Calculated properties

| Formula | Symmetry | System | measured | Functional | Cell volume per atom [A^3/atom] |
|---|---|---|---|---|---|
| HgMg$_4$S$_5$ | I-4 | +1.5% axial strain in the [110] direction | - | PBEsol | 23.1 |
| PtPdHgIn | Pmmm | pressurized to 16 GPa | - | SevenNet-l3i5 (machine-learned potential) | 16.4 |
| dry ice (CO$_2$) | - | - | volume = 14.82 Å³/atom (150 K, diffraction) | r2SCAN+D3(BJ) | 13.5 |
| CoGe2 | Cmce | - | - | CHGNet 0.3.0 (machine-learned potential) | 14.7 |
| Ta2NbAl5 | I4/mmm | - | - | PET-OMAD-S (machine-learned potential) | 16.0 |
| Ga4Al4AsPSb6 | Cm | - | - | PET-OMat-S (machine-learned potential) | 28.3 |
| Mg$_3$MnO$_4$ | Pmmm | - | - | rigid-ion Morse (force field) | 9.9 |
| V$_3$GaC | Cmcm | pressurized to 6 GPa | - | PBEsol | 11.6 |
| PbZrN$_2$ | R-3m | - | - | LDA | 14.3 |
| SrRu$_2$Sn$_2$ | I4/mmm | - | - | MS2 | 22.5 |
| Cd$_3$STe$_2$ | Imm2 | - | - | WC | 30.9 |
| AgAuNiSn | P3m1 | pressurized to 5 GPa | - | r2SCAN-L | 17.1 |
| Pb$_2$SnZnS$_4$ | Pm | - | - | r2SCAN | 28.2 |
| Ca$_4$MgTe$_5$ | R-3m | pressurized to 1.5 GPa | - | PET-OMat-S+D3(BJ) (machine-learned potential) | 29.0 |
| AlSiO$_3$ | P-31m | +0.5% (0001) biaxial strain | - | HSE06 | 10.8 |
| nitronium nitrate (N2O5) | P63/mmc | at 0.5 GPa | N2O5 (P63/mmc) at ambient pressure: volume = 11.89 Å³/atom (diffraction) | MACE-MPA-0+D3(BJ) (machine-learned potential) | 12.3 |